Computed values

[PBE] Pb2CdS3 in P-3m1: incompressibility = 59 GPa
[PET-MAD-S 1.6 (machine-learned potential)] CdZnSSe in Pmm2: incompressibility = 60 GPa
[PET-MAD-S 1.6 (machine-learned potential)] ordered Zr0.5Hf0.5Si in P21/m: incompressibility = 135 GPa
[PET-MAD-S 1.6 (machine-learned potential)] Ti3VC2N2 in Cm: incompressibility = 268 GPa
[PBEsol] Mg3Hg3Zn2Se8 in Cmm2: incompressibility = 53 GPa
[PBE+D3(BJ)] beta-In2Se3 in R-3m: incompressibility = 40 GPa [measured: In2Se3 (beta' (monoclinic, layered), C2/m): bulk modulus = 41.7 GPa (powder, synchrotron XRD in diamond anvil cell)]
[PET-OMat-S (machine-learned potential)] ordered SnS1.75Se0.25 in R3m: incompressibility = 37 GPa
[MACE-MPA-0 (machine-learned potential)] CoNiB in Fmmm: incompressibility = 242 GPa